With DFT-LDA, we obtain for Ni12AlSi3 [P4/mmm] a density of states within about 0.4 eV of the Fermi energy of 0.794 states/eV per atom.
Calculations on an Ag_Ti center in tetragonal SrTiO3 (1/8 substitution) with BEEF-vdW yield a computed widest gap in the density of states around E_F of 1.017 eV and a computed energy separation between the highest filled and lowest empty states of 0.000 eV. Measurements on undoped SrTiO3 (perovskite, I4/mcm) find a band gap of 3.22 eV (single crystal, 8 K, photoluminescence).
With DFT (PBEsol), we obtain for a (100) film of Mg2TaN3 (t_film ≈ 10 Å, surface ∥ parent {11-20}_hex) an electron affinity (EA) of 2.08 eV.
Calculations on Zr5TaIr2 [P-4m2] with DFT (PBEsol) yield an atomic volume of 18.7 Å³/atom.
With DFT (PBEsol), we obtain for Pd6In5Sn3 [Cm] a density of states within about 0.4 eV of the Fermi energy of 0.379 states/eV per atom and an E_mix (ref. Pd3In4 and Pd3Sn4, both C2/m) of -13.44 meV atom⁻¹.
Calculations on the (100) surface of BaSr2O3 [Immm] (9.2 Å film) with HISS yield a computed bandgap energy of 3.04 eV.
Calculations on a Zr_Pt center (site 2 of 2) in D022 VPt3 (1/27 substitution) with AM05 yield a density of states within about 0.4 eV of the Fermi energy of 0.930 states/eV per atom, a spin polarization ratio near the Fermi energy of 22.18 %, a cell spin magnetic moment of 5.375 μB and a max. atomic spin moment m_s of 0.768 μB.
Calculations on a (010) slab of TiW2NbO8 [Cmmm] (film thickness 10.3 Å) with HSE06 hybrid DFT yield a density of states within about 0.2 eV of the Fermi energy of 0.311 states/eV per atom.
Calculations on a v_Ta⁰ center (8-fold site) in Ta8Cr [I4/mmm] (27 atoms per supercell) with HSE06 hybrid DFT yield a density of states within about 0.4 eV of the Fermi energy of 0.979 states/eV per atom.
With HSE06 hybrid DFT, we obtain for Hg3ZrSe2Br6 [P21/c] a lattice constant a of 7.228 Å, a unit cell dimension b of 7.796 Å, a c-axis lattice parameter of 13.73 Å, a volumetric mass density of 5.710 g/cc, a mean nearest-neighbor separation of 2.583 Å and a conventional-cell β of 90.24 deg. When Hg3ZrSe2Br6 (P21/c) is measured, a = 7.02, c = 13.51 Å (diffraction, on the paper's own axes). When Hg3ZrSe2Br6 (phase not stated) is measured, the density is 6.16 g/cm³ (calculated from lattice parameters, X-ray density).
Calculations on Ta3NbRu5Co [Cm] with r2SCAN meta-GGA yield an atomic volume of 15.0 Å³/atom.
Calculations on a sheet of MoTlOI4 [C2] (number of layers: 1) with r2SCAN+rVV10 (remark: not the ground state) yield an E_vac − E_VBM of 5.96 eV.
With TASK, we obtain for a neutral Mg vacancy in RbMgBi [P4/nmm] (24-atom cell) (remark: doubtful: the moment doesn't fit the electron count, so bands are partly filled on this k-mesh) a computed widest gap in the density of states around E_F of 1.795 eV and a computed energy separation between the highest filled and lowest empty states of 0.000 eV.
With HSE06 hybrid DFT, we obtain for VWRu [P4/nmm] (remark: doubtful: it includes the strain energy of another functional's geometry) an E_form of -0.18 eV per atom.
With HISS, we obtain for the (11-20) surface of Zr2S [P-3m1] (14.1 Å film) a vacuum work function of 3.14 eV.
Calculations on a (111) slab of Mg2Sc6N [Fm-3m] (film thickness 5.2 Å) with DFT (PBEsol) yield a specific surface energy of 1.27 J/m^2.